Simulation summary

IrF3 (R-3c) by HSE06@PBE -> computed bandgap 2.99 eV
rhombohedral ZnGeN₂ (R3̄m, No. 166) by RPBE (remark: without LO-TO splitting) -> ω_max(Γ) 593 cm⁻¹ [measured: ZnGeN2 (Pna21): highest zone-centre phonon = 785.9 cm⁻¹ (single crystal, polarized micro-Raman)]
rhombohedral Nb₂W₃ (R3̄m, No. 166), fixed W₃Mo₂ cell by DFT (PBEsol) -> density of states within about 0.2 eV of the Fermi energy 0.455 states/eV per atom, direction-averaged Drude plasma frequency 7.634 eV, ωp (basal plane) 7.695 eV, bare c-axis plasma frequency ωp,c 7.510 eV, product of resistivity and electron mean free path, averaged over directions 7.513 10⁻¹⁶ Ω m², ρλ figure of merit for basal-plane transport 7.536 10⁻¹⁶ Ω m²
trigonal AlAgS₂ (P3m1, No. 156), uniaxial strain ε = +0.75% along [0001] by HSE06@PBE -> computed minimum direct band gap 2.906 eV [measured: unstrained AlAgS2 (chalcopyrite, I-42d): band gap = 3.13 eV]